orthorhombic InB4N5 (Imm2)
functional: SevenNet-0 (machine-learned potential)
atomic volume: 7.4 Å³/atom

tetragonal intermetallic SrAg2GaSn (I4mm)
functional: vdW-DF-cx
atomic volume: 23.3 Å³/atom

WMnFeAl (F-43m), +2% biaxial strain in the (001) plane
functional: DFT-PBEsol
atomic volume: 12.5 Å³/atom

tetragonal ordered CdS0.5Se0.25Te0.25 (P-4m2)
functional: PET-MAD-S 1.6 (machine-learned potential)
atomic volume: 28.5 Å³/atom

trigonal HgB2C8N8 (P-3m1), -1.5% biaxial strain in the (0001) plane
functional: HSE06+D3
atomic volume: 16.4 Å³/atom

RuCd2 (P4/mmm)
functional: DFT (LDA)
atomic volume: 20.2 Å³/atom

rhombohedral graphite (C), -1.6% biaxial strain in the (0001) plane
functional: SCAN+rVV10
atomic volume: 8.4 Å³/atom
experiment: unstrained C (R-3m): volume = 8.74 Å³/atom (diffraction)

tetragonal FeO2 (iron oxide) (P4_2nm), +0.8% uniaxial strain along [100]
functional: MACE-MPA-0+D3(BJ) (machine-learned potential)
atomic volume: 10.4 Å³/atom
experiment: unstrained FeO2 (P1): volume = 14.21 Å³/atom (diffraction)

ZrTaZn (Imma)
functional: DFT-r2SCAN
atomic volume: 18.7 Å³/atom

orthorhombic intermetallic CaLaIrZn (Amm2)
functional: MS1
atomic volume: 24.6 Å³/atom

tetragonal YSi2 (yttrium silicide) (I4/mmm)
functional: DFT (LDA)
atomic volume: 20.4 Å³/atom
experiment: YSi2 (P6/mmm): volume = 17.71 Å³/atom (diffraction)

BeHgZn2S4 (R3m)
functional: DFT-r2SCAN
atomic volume: 19.7 Å³/atom